Computed values

orthorhombic ordered In0.5Al0.5Sb [Amm2], shear strain of +1.5% between the [100] and [010] directions
functional: r²SCAN
mean nearest-neighbour distance: 2.859 Å
d_min(In–first shell): 2.875 Å
longest In bond length in the first coordination shell: 3.298 Å

hexagonal CaReH9 [P6_3/mmc]
functional: PBE
electron band mass: 1.58 m_e

2H-silicon, +1% equibiaxial strain in (10-10)
functional: LDA
remark: doubtful: the gap is so narrow that the bands may be inverted
hole conductivity effective mass (directional harmonic mean): 0.264 m_e
measured: unstrained Si (phase not stated): hole mass 0.16 m_e (smallest effective mass)

orthorhombic W4Mo3 [Fmmm]
functional: PET-OMat-S (machine-learned potential)
min. optical phonon freq. at Γ (imag. as negative): 58.14 cm⁻¹

Y3LuO6 [R3], +3.6% biaxial strain in the (0001) plane
functional: PBE
average of the two in-plane principal stresses (tension taken as positive): 10.17 GPa

monoclinic BiNbCl8 [C2/m], in the BiNbBr8 lattice
functional: HSE03
computed smallest direct gap: 1.132 eV

PbCdI4 [P3m1], +3.6% biaxial strain in the (0001) plane, other dimensions held
functional: HSEsol
remark: doubtful: the step to a band edge, which was taken from another method's bands, may not hold here
computed energy band gap: 2.9 eV

tetragonal CuHgCl4 [P-4m2]
functional: PBEsol+D3(BJ)
highest spin magnetic moment among all atomic sites: 0.475 μB

B20 manganese monosilicide [P2_13]
functional: PBEsol
N(E) within ~0.2 eV of E_F: 0.672 states/eV per atom
spin polarization near the Fermi level: -43.00 %
highest spin magnetic moment among all atomic sites: 0.957 μB
measured: ordered moment 0.4 μB (B20, for Mn, approximate, low-temperature helical phase)

wurtzite mercury telluride, P = 0.5 GPa
functional: PET-MAD-S 1.6 (machine-learned potential)
cell volume per atom: 35 A^3/atom
measured: HgTe (F-43m) at ambient pressure: volume 33.85 Å³/atom (diffraction)

rhombohedral ordered Mg0.5Zn0.5O [R-3m], ε_[11-20] = +3%, uniaxial
functional: mBJ
computed energy band gap: 4.0 eV
measured: Mg0.5Zn0.5O (alloy): band gap 4.5 eV (film)

CdCl2-type manganese(II) chloride
functional: rev-vdW-DF2
remark: not the ground state; without LO-TO splitting
highest Γ-point phonon frequency: 246 cm⁻¹
measured: highest zone-centre phonon 234.5 cm⁻¹ (298 K, A1g mode, Raman)

tetragonal NaZn2Ta3O10 [P4/mmm]
functional: PBE
ρ: 6.227 g/cc
mean nearest-neighbour distance: 2.055 Å
lattice constant a: 3.916 Å
c lattice constant: 14.89 Å
mean Zn-site bond distance (CN = 12): 2.777 Å

tetragonal LiLaTi2O6 [I-42m], P = 9 GPa
functional: r²SCAN
cell volume per atom: 11 A^3/atom

IrAl5Cu [P-6m2]
functional: SevenNet-0 (machine-learned potential)
min. optical phonon freq. at Γ (imag. as negative): 20.25 cm⁻¹

tetragonal lutetium tantalate [P-4m2], P = 6 GPa
functional: GW (G₀W₀@PBE)
remark: doubtful: the step to a band edge, which was taken from another method's bands, may not hold here
computed smallest direct gap: 2.402 eV

TaSTe [R3m]
functional: PBE+D3(BJ)
ρ: 8.594 g/cc
mean nearest-neighbour distance: 2.574 Å
lattice constant a: 3.466 Å
c lattice constant: 18.97 Å
mean Ta-site bond distance (CN = 6): 2.631 Å

MoSeTe [P3m1]
functional: PBE+D2
computed smallest direct gap: 0.776 eV

SnGeO4 [Cmmm], +2.4% uniaxial strain along [010]
functional: PET-OMat-S (machine-learned potential)
min. optical phonon freq. at Γ (imag. as negative): 70.28 cm⁻¹

MoReS4, two-dimensional (2D) nanosheet, +3% in-plane biaxial strain
functional: r²SCAN+SOC
N(E) within ~0.2 eV of E_F: 0.378 states/eV per atom

rhombohedral Cd3Mn2Te5 [R-3m], AFM, alternating (10-10) planes
functional: PBEsol
magnetic moment per atom: 0.0 μB/atom

Ta2NbN3 [Cm], +2% biaxial strain in the (001) plane, other dimensions held
functional: PBE
N(E) within ~0.2 eV of E_F: 0.048 states/eV per atom
E_strain: 20.91 meV/atom
average of the two in-plane principal stresses (tension taken as positive): 14.45 GPa

tetragonal CrCoAs [P4/nmm]
functional: LDA
ΔH_f: -0.2 eV/atom

rhombohedral MgLa2BiO6 [R-3], P = 8 GPa
functional: PW91
N(E) within ~0.2 eV of E_F: 0.437 states/eV per atom

orthorhombic InGaAsSb [Pmm2], P = 2 GPa
functional: PBE
cell volume per atom: 23 A^3/atom

hexagonal CrPtAs [P-62m]
functional: r²SCAN
highest spin magnetic moment among all atomic sites: 3.385 μB

hexagonal GdRuCo3B [P6/mmm]
functional: PBE+U
cell volume per atom: 13 A^3/atom

TaMoSeTe3, sheet
functional: WC
remark: doubtful
E_vac − E_F: 5.0 eV

MgSn3O4, sheet
functional: LAK
computed energy band gap: 2.8 eV

hexagonal RhCo3 [P-6m2], ε_[0001] = +3.6%, uniaxial
functional: PBEsol
computed energy band gap: 0.0 eV

monoclinic AgCu3Ru2S6 [C2/m]
functional: MS2
N(E) within ~0.4 eV of E_F: 0.638 states/eV per atom

tetragonal BaPd2Sb2 [P4/mmm]
functional: PBEsol
cell volume per atom: 25 A^3/atom